Benchmark for EuV2Al20 (Fd-3m)

### Volume
| source | value | notes |
|---|---|---|
| r²SCAN | 16.34 Å³/atom | calculated |
| experiment | 16.85 Å³/atom | diffraction |